Computed values

Formula & Symmetry & Case & Theory & Remark & Result & experiment \\
\hline
RhSbP & P21/c, No. 14 & - & r2SCAN meta-GGA & - & calculated density 7.65 g/cm³; energy relative to the most stable decomposition products -4 meV/atom; cohesive energy of the solid 4.42 eV atom⁻¹ & - \\
MoGeSb & Pmmn, No. 59 & - & r2SCAN meta-GGA & - & rigidity modulus 76 GPa; Young's modulus E 192 GPa & - \\
RaThO3 & Pnma, No. 62 & - & r2SCAN meta-GGA & - & formation energy per atom -3.6 eV atom⁻¹ & - \\
BaMg4GeSb2 & R-3m, No. 166 & - & HSE06 hybrid DFT & - & theoretical bandgap 0.8 eV & - \\
CdAl2SeS3 & Pc, No. 7 & - & r2SCAN meta-GGA & - & net spin moment 0.0 Bohr magnetons per atom & - \\
LaPdGa2 & Cmcm, No. 63 & - & r2SCAN meta-GGA & - & K_0 87 GPa & - \\
CsNaSe & P4/nmm & - & r2SCAN meta-GGA & - & atomic volume 34 Å³/atom & volume 33.56 Å³/atom (diffraction) \\
K2CuNiCl6 & P21/c, No. 14 & - & HSE06+D3 & - & theoretical bandgap 2.5 eV & - \\
RbTaReO6 & Imma & - & r2SCAN+rVV10 & - & calculated density 6.70 g/cm³; cohesive energy of the solid 6.21 eV atom⁻¹; density of states at the Fermi level 0.08 per eV per atom & - \\
HfNi3H4 & R3m, No. 160 & - & r2SCAN meta-GGA & - & atomic volume 8 Å³/atom & - \\
Ta3O7F & Cmmm, No. 65 & - & r2SCAN meta-GGA & - & net spin moment 0.0 Bohr magnetons per atom & - \\
LiFeAs & P4/nmm, No. 129 & - & r2SCAN meta-GGA & - & largest local moment 2.82 μB; volume magnetization μ_0M 0.00 T; FM stabilisation energy against the most favourable competing order -121 meV per magnetic atom & - \\
La2(CN2)3 & C2/m & - & r2SCAN meta-GGA & - & ε_∞ 4.20; min ω_opt(Γ) 77 cm^-1; highest Γ-point phonon frequency including LO–TO splitting 2223 cm^-1 & - \\
CrO2 & Cmcm, No. 63 & - & r2SCAN+U & - & atomic volume 11 Å³/atom & CrO2 (P42/mnm): volume 9.50 Å³/atom (diffraction) \\
half-Heusler ScPdSb & F-43m, No. 216 & - & HSE06 hybrid DFT & - & theoretical lowest direct bandgap 1.44 eV & - \\
V2CoB2 & Immm, No. 71 & - & r2SCAN meta-GGA & - & rigidity modulus 202.1 GPa; Young's modulus E 492 GPa & - \\
Gd2CdS4 & Fd-3m & - & GGA-PBE & - & formation energy per atom -1.7 eV atom⁻¹ & - \\
Th2In & I4/mcm, No. 140 & - & r2SCAN meta-GGA & - & formation energy per atom -0.3 eV atom⁻¹ & - \\
Lu7Ni8Zn14 & Fm-3m, No. 225 & - & r2SCAN meta-GGA & - & formation energy per atom -0.4 eV atom⁻¹ & - \\
Ba3MgO4 & Cmc21, No. 36 & - & r2SCAN meta-GGA & - & calculated density 5.25 g/cm³; energy relative to the most stable decomposition products 124 meV/atom; cohesive energy of the solid 5.09 eV atom⁻¹ & - \\
Hf2Cr3Fe & R-3m, No. 166 & non-spin-polarized & GGA-PBE & - & formation energy per atom -0.1 eV atom⁻¹ & - \\
Sr2BiTaO6 & I4/m, No. 87 & - & HSE06 hybrid DFT & - & theoretical bandgap 3.7 eV & - \\
PbMnTeO6 & P312, No. 149 & - & r2SCAN+U & - & largest local moment 2.63 μB; volume magnetization μ_0M 0.00 T; FM stabilisation energy against the most favourable competing order -4 meV per magnetic atom & - \\
CuSeO4 & P21/m, No. 11 & - & r2SCAN+rVV10 & - & largest local moment 0.70 μB; volume magnetization μ_0M 0.00 T; FM stabilisation energy against the most favourable competing order -13 meV per magnetic atom & CuSeO4 (Pnma): ordered moment 0.9 μB (for Cu, 7.2 K) \\
HfRuGe & Pnma, No. 62 & non-spin-polarized & r2SCAN meta-GGA & - & atomic volume 16 Å³/atom & - \\
Mn2HfSb & I4/mmm, No. 139 & - & r2SCAN meta-GGA & - & largest local moment 3.82 μB; volume magnetization μ_0M 1.06 T; abs(P(E_F)) 19 %; FM stabilisation energy against the most favourable competing order 23 meV per magnetic atom & - \\
Ho4MnS7 & Cm, No. 8 & - & r2SCAN meta-GGA & 4f levels left out & theoretical lowest direct bandgap 1.26 eV & - \\
Mn2ReN3 & P63/mmc, No. 194 & - & r2SCAN meta-GGA & - & net spin moment 0.0 Bohr magnetons per atom & - \\
(PCl3)(P4O9) & R3m, No. 160 & - & r2SCAN+D4 & - & calculated density 2.11 g/cm³; energy relative to the most stable decomposition products 56 meV/atom & - \\
Tb4N2Se3 & C2/m, No. 12 & - & HSE06 hybrid DFT & 4f levels left out & theoretical bandgap 2.2 eV & - \\
cubic RbNiF3 & - & - & r2SCAN+U & - & calculated density 4.92 g/cm³; energy relative to the most stable decomposition products -26 meV/atom & RbNiF3 (6H, P63/mmc): density 4.742 g/cm³ (single crystal, X-ray density, X-ray diffraction) \\
Ti3Sn & Cmcm, No. 63 & - & GGA-PBE & - & calculated density 6.02 g/cm³; cohesive energy of the solid 5.05 eV atom⁻¹; density of states at the Fermi level 0.81 per eV per atom & Ti3Sn (P63/mmc): density 6 g/cm³ \\